First-principles data

When Na3BO3 in Pmmn is calculated with HSE06 hybrid DFT, the computed band gap is 4.53 eV.
We ran HSE06 hybrid DFT on PbFCl-type calcium fluorochloride and found that its computed band gap is 7.29 eV.
When AgBrCl in C2/m is calculated with r²SCAN+rVV10, the computed band gap is 1.02 eV.
When monoclinic ZnGe(PO4)2 in #12 is calculated with HSE06 hybrid DFT, the computed band gap is 5.24 eV.
When ScF3 in Pm-3m is calculated with PBE0, the computed band gap is 9.58 eV.
We ran HSE06 hybrid DFT on orthorhombic lutetium silver selenide (LuAgSe2) in #19 and found that its computed band gap is 2.01 eV.
We ran r2SCAN meta-GGA on monoclinic K2Al2O3F2 in #12 and found that its computed band gap is 4.80 eV.
When HfCrGe in I4/mmm is calculated with r2SCAN meta-GGA, the computed band gap is 0.00 eV.
When TlAlO3 in Pnma is calculated with HSE06 hybrid DFT, the computed band gap is 2.21 eV.
We ran HSE06 hybrid DFT on Ca2TiF6 in P-3m1 and found that its computed band gap is 3.18 eV.
When orthorhombic lithium manganese selenide (Li2MnSe2) in #31 is calculated with r²SCAN+rVV10, the computed band gap is 2.25 eV.
When Li2CdGeSe4 in I-42m is calculated with HSEsol, the computed band gap is 2.39 eV. Experimentally, Li2CdGeSe4 (Pna21) has a band gap of 2.5 eV (powder, diffuse reflectance).
We ran HSE06 hybrid DFT on triclinic TlSnSbSe3 in #2 and found that its computed band gap is 0.86 eV.
We ran HSE06 hybrid DFT on cubic potassium hexabromostannate and found that its computed band gap is 2.01 eV.
When monoclinic chromium vanadium selenide (CrV3Se4) in #10 is calculated with HSE06 hybrid DFT, the computed band gap is 0.75 eV.
We ran HSEsol on hexagonal sodium strontium phosphide (NaSrP) in #189 and found that its computed band gap is 2.00 eV.
When orthorhombic barium gallium fluoride (BaGaF5) in #19 is calculated with DD-r²SCANH with spin-orbit coupling, the computed band gap is 11.85 eV.
When cubic Ca5Mg12Al12 intermetallic in #217 is calculated with r2SCAN meta-GGA, the computed band gap is 0.00 eV.
When orthorhombic potassium sodium palladium telluride (KNaPdTe2) in #44 is calculated with r2SCAN meta-GGA, the computed band gap is 0.49 eV.
We ran r²SCAN+U on orthorhombic barium cobalt tantalum oxide (Ba4CoTaO8) in #65 and found that its computed band gap is 1.79 eV.
When Cs3AgF4 in Pm-3m is calculated with r2SCAN meta-GGA, the computed band gap is 2.65 eV.
When elpasolite Na2LiAlH6 is calculated with DD-RSH-CAM, the computed band gap is 5.22 eV.
We ran HSE06 hybrid DFT on triclinic sodium thallium iron oxide (Na2TlFe3O6) in #1 and found that its computed band gap is 3.89 eV.
When orthorhombic bismuth manganese fluoride (BiMnF8) in #44 is calculated with r²SCAN+U+rVV10, the computed band gap is 0.94 eV.